EAM (force field) predicts that ZrTaCu$_2$ [P4mm, No. 99] has a shear modulus (Hill average) of 40.13 GPa, a Young's modulus (Hill average) of 109.5 GPa, an elastic constant C11 of 227.6 GPa, an elastic constant C12 of 51.63 GPa, an elastic constant C13 of 121.3 GPa and an elastic constant C33 of 161.0 GPa.

EAM (force field) predicts that Co$_2$PtCu [Cm, No. 8] has a shear modulus (Hill average) of 54.80 GPa, a Young's modulus (Hill average) of 149.4 GPa, a Poisson's ratio (Hill average) of 0.363, a longitudinal speed of sound in a polycrystal of 4.398 km/s, a transverse speed of sound in a polycrystal of 2.040 km/s and an elastic Debye temperature of 299.9 K.

rigid-ion Morse (force field) predicts that ordered Ge$_{0.25}$Si$_{0.75}$O$_2$ [P2/m, No. 10] has a shear modulus (Hill average) of 145.4 GPa, a Young's modulus (Hill average) of 375.3 GPa, a Poisson's ratio (Hill average) of 0.290, a longitudinal speed of sound in a polycrystal of 10.37 km/s, a transverse speed of sound in a polycrystal of 5.635 km/s and an elastic Debye temperature of 913.3 K.

GGA-PBEsol predicts that Zr2N2O [I4/mmm] has a shear modulus (Hill average) of 38.63 GPa, a Young's modulus (Hill average) of 107.1 GPa, a Poisson's ratio (Hill average) of 0.386, a longitudinal speed of sound in a polycrystal of 6.976 km/s and a transverse speed of sound in a polycrystal of 3.002 km/s.

r2SCAN+D3(BJ)-ATM+SOC gives wurtzite AlSb [P6$_3$mc, No. 186] a shear modulus (Hill average) of 31.96 GPa, a Young's modulus (Hill average) of 80.85 GPa, an elastic constant C11 of 104.5 GPa, an elastic constant C12 of 38.74 GPa and an elastic constant C13 of 26.85 GPa. In the lab, AlSb (zincblende, F-43m) shows a shear modulus of 31.1 GPa (isotropic polycrystal average) and a Young's modulus of 79.4 GPa (isotropic polycrystal average).

MACE-MPA-0 (machine-learned potential) predicts that HfTaGe$_2$ [P4/mmm, No. 123] has a shear modulus (Hill average) of 49.93 GPa, a Young's modulus (Hill average) of 133.0 GPa, an elastic constant C11 of 198.2 GPa, an elastic constant C12 of 150.0 GPa, an elastic constant C13 of 46.43 GPa and an elastic constant C33 of 302.9 GPa.

PET-OMat-S (machine-learned potential) predicts that ordered HgSe$_{0.8}$Te$_{0.2}$ [I-4m2, No. 119] has a shear modulus (Hill average) of 14.43 GPa, a Young's modulus (Hill average) of 38.53 GPa, an elastic constant C11 of 64.02 GPa, an elastic constant C12 of 19.95 GPa, an elastic constant C13 of 33.30 GPa and an elastic constant C33 of 48.30 GPa.

MACE-MPA-0 (machine-learned potential) gives PbB$_2$SnO$_6$ [R-3, No. 148] a shear modulus (Hill average) of 46.44 GPa, a Young's modulus (Hill average) of 122.0 GPa, an elastic constant C11 of 222.0 GPa, an elastic constant C12 of 79.25 GPa, an elastic constant C13 of 79.80 GPa and an elastic constant C33 of 115.6 GPa.

RPBE predicts that NaSnSb [P63mc] has a shear modulus (Hill average) of 11.27 GPa, a Young's modulus (Hill average) of 28.76 GPa, an elastic constant C11 of 47.08 GPa, an elastic constant C12 of 14.17 GPa and an elastic constant C13 of 14.45 GPa.

MACE-MPA-0+D3(BJ) (machine-learned potential) gives LaGaSc2O6 [R3] (on the lattice of LaGaAl2O6) a shear modulus (Hill average) of 87.95 GPa, a Young's modulus (Hill average) of 240.0 GPa, an elastic constant C11 of 455.5 GPa, an elastic constant C12 of 275.9 GPa, an elastic constant C13 of 221.2 GPa and an elastic constant C33 of 350.4 GPa.

LDA predicts that geikielite (MgTiO3) [R-3] has a shear modulus (Hill average) of 94.98 GPa, a Young's modulus (Hill average) of 243.8 GPa, an elastic constant C11 of 351.4 GPa, an elastic constant C12 of 156.4 GPa and an elastic constant C13 of 102.1 GPa.

PET-MAD-S 1.6 (machine-learned potential) predicts that Hf2Ta3C5 [C2/m] has a shear modulus (Hill average) of 148.9 GPa and a Young's modulus (Hill average) of 370.8 GPa.

rev-vdW-DF2 gives α-GeSe a shear modulus (Hill average) of 18.57 GPa, a Young's modulus (Hill average) of 45.99 GPa and a Poisson's ratio (Hill average) of 0.238.

PET-OMat-S (machine-learned potential) predicts that Sc$_5$VN$_6$ [P-3m1, No. 164] has a shear modulus (Hill average) of 156.8 GPa, a Young's modulus (Hill average) of 372.7 GPa, an elastic constant C11 of 405.9 GPa, an elastic constant C12 of 98.98 GPa, an elastic constant C13 of 88.58 GPa and an elastic constant C33 of 429.3 GPa.

PET-OMat-S (machine-learned potential) gives KMgSb [P4/nmm, No. 129] a shear modulus (Hill average) of 13.95 GPa, a Young's modulus (Hill average) of 34.52 GPa, an elastic constant C11 of 50.82 GPa, an elastic constant C12 of 7.60 GPa, an elastic constant C13 of 12.56 GPa and an elastic constant C33 of 32.43 GPa.

PET-OMAD-S (machine-learned potential) gives Sc$_2$YN$_3$ [P-3m1, No. 164] a shear modulus (Hill average) of 146.3 GPa, a Young's modulus (Hill average) of 348.1 GPa, an elastic constant C11 of 379.1 GPa, an elastic constant C12 of 94.48 GPa, an elastic constant C13 of 87.12 GPa and an elastic constant C33 of 388.6 GPa.

PET-OMAD-S (machine-learned potential) predicts that HfZrCN [P4/mmm, No. 123] has a shear modulus (Hill average) of 160.9 GPa, a Young's modulus (Hill average) of 393.7 GPa, an elastic constant C11 of 443.9 GPa, an elastic constant C12 of 174.3 GPa, an elastic constant C13 of 90.96 GPa and an elastic constant C33 of 530.9 GPa.

GGA-PBEsol gives CdO [F-43m, No. 216] a shear modulus (Hill average) of 15.77 GPa, a Young's modulus (Hill average) of 45.04 GPa, an elastic constant C11 of 113.3 GPa, an elastic constant C12 of 100.6 GPa, an elastic constant C44 of 28.45 GPa and a Poisson's ratio (Hill average) of 0.428.

PET-OMat-S (machine-learned potential) predicts that Ni$_3$O$_2$F$_4$ [Pmn2$_1$, No. 31] (remark: not the ground state) has a shear modulus (Hill average) of 44.66 GPa, a Young's modulus (Hill average) of 115.8 GPa, a Poisson's ratio (Hill average) of 0.296, a longitudinal speed of sound in a polycrystal of 5.741 km/s, a transverse speed of sound in a polycrystal of 3.091 km/s and an elastic Debye temperature of 459.0 K.

GFN1-xTB (tight binding) gives fcc Ir [Fm-3m, No. 225] a shear modulus (Hill average) of 107.4 GPa, a Young's modulus (Hill average) of 275.8 GPa, an elastic constant C11 of 349.4 GPa, an elastic constant C12 of 144.0 GPa, an elastic constant C44 of 110.7 GPa and a Poisson's ratio (Hill average) of 0.284. When it is measured, the shear modulus is 210 GPa (fcc, 298 K, annealed), the Young's modulus is 528 GPa, the C11 is 600 GPa (single crystal, 294 K), the C12 is 242 GPa (single crystal, 300 K), the C44 is 262 GPa (fcc) and the Poisson's ratio is 0.2495 (cubic, 298 K).

r²SCAN gives RuGa$_2$ [Fddd, No. 70] a shear modulus (Hill average) of 100.3 GPa, a Young's modulus (Hill average) of 253.8 GPa, a Poisson's ratio (Hill average) of 0.264, a longitudinal speed of sound in a polycrystal of 5.739 km/s and a transverse speed of sound in a polycrystal of 3.248 km/s.

SevenNet-l3i5 (machine-learned potential) gives GeMn$_2$O$_4$ [Fd-3m, No. 227] (remark: not the ground state) a shear modulus (Hill average) of 52.10 GPa, a Young's modulus (Hill average) of 140.9 GPa, an elastic constant C11 of 212.4 GPa, an elastic constant C12 of 132.6 GPa and an elastic constant C44 of 62.29 GPa.

PET-OMAD-S (machine-learned potential) predicts that β-HGaO$_2$ has a shear modulus (Hill average) of 101.4 GPa, a Young's modulus (Hill average) of 249.6 GPa, a Poisson's ratio (Hill average) of 0.231, a longitudinal speed of sound in a polycrystal of 7.303 km/s, a transverse speed of sound in a polycrystal of 4.321 km/s and an elastic Debye temperature of 716.9 K.

GGA-PBEsol gives Cu$_2$O [Pn-3m, No. 224] a shear modulus (Hill average) of 5.66 GPa, a Young's modulus (Hill average) of 16.73 GPa, an elastic constant C11 of 139.9 GPa, an elastic constant C12 of 125.0 GPa and an elastic constant C44 of 4.70 GPa. As measured, it has a shear modulus of 10.35 GPa (cuprite), a Young's modulus of 30.1 GPa, a C11 of 126.1 GPa (cuprite, 293 K), a C12 of 108.6 GPa (cuprite, 293 K) and a C44 of 12.1 GPa (pulse-echo).

PET-OMat-S (machine-learned potential) gives Ga2AlNP2 [Imm2] a shear modulus (Hill average) of 60.55 GPa, a Young's modulus (Hill average) of 150.5 GPa, a Poisson's ratio (Hill average) of 0.242, a Vickers hardness (empirical estimate) of 9.144 GPa, a longitudinal speed of sound in a polycrystal of 6.741 km/s and a transverse speed of sound in a polycrystal of 3.931 km/s.

PET-OMat-S (machine-learned potential) gives Cs2Mg2SbBi [P4mm] a shear modulus (Hill average) of 10.84 GPa, a Young's modulus (Hill average) of 26.31 GPa, an elastic constant C11 of 38.79 GPa, an elastic constant C12 of 6.81 GPa, an elastic constant C13 of 9.14 GPa and an elastic constant C33 of 17.86 GPa.

r²SCAN gives Pb$_2$ZrTiO$_6$ [P4mm, No. 99] a shear modulus (Hill average) of 46.47 GPa, a Young's modulus (Hill average) of 121.9 GPa, an energy relative to the Cm structure of -7.57 meV/atom, a Poisson's ratio (Hill average) of 0.311 and a longitudinal speed of sound in a polycrystal of 4.657 km/s. In the lab, PbZr0.5Ti0.5O3 (alloy) shows a shear modulus of 30 GPa (ceramic, sample possibly porous).

rSCAN gives TlBr [Fm-3m] (on the lattice of TlI) a shear modulus (Hill average) of 4.75 GPa, a Young's modulus (Hill average) of 11.78 GPa, an elastic constant C11 of 15.03 GPa, an elastic constant C12 of 3.78 GPa and an elastic constant C44 of 4.25 GPa. Experiment gives unstrained TlBr (Pm-3m) a shear modulus of 8.8 GPa and a Young's modulus of 23 GPa.

PET-MAD-S 1.6 (machine-learned potential) gives Pd8PI [P-4] a shear modulus (Hill average) of 32.35 GPa, a Young's modulus (Hill average) of 89.05 GPa, an elastic constant C11 of 166.0 GPa, an elastic constant C12 of 114.1 GPa, an elastic constant C13 of 100.5 GPa and an elastic constant C33 of 132.7 GPa.

MACE-MPA-0+D3(BJ) (machine-learned potential) gives ordered Mg$_{0.5}$Zn$_{0.5}$O [Pmn2$_1$, No. 31] a shear modulus (Hill average) of 42.87 GPa and a Young's modulus (Hill average) of 116.2 GPa.

SevenNet-l3i5 (machine-learned potential) gives cubic SrNbO$_3$ a shear modulus (Hill average) of 69.65 GPa, a Young's modulus (Hill average) of 183.8 GPa, an elastic constant C11 of 333.2 GPa, an elastic constant C12 of 87.46 GPa, an elastic constant C44 of 46.71 GPa and a Poisson's ratio (Hill average) of 0.319.

SevenNet-0+D3(BJ) (machine-learned potential) predicts that ordered GaSe$_{0.875}$S$_{0.125}$ [P3m1, No. 156] has a shear modulus (Hill average) of 14.54 GPa, a Young's modulus (Hill average) of 36.77 GPa, an elastic constant C11 of 73.20 GPa, an elastic constant C12 of 26.04 GPa, an elastic constant C13 of 7.14 GPa and an elastic constant C33 of 32.94 GPa.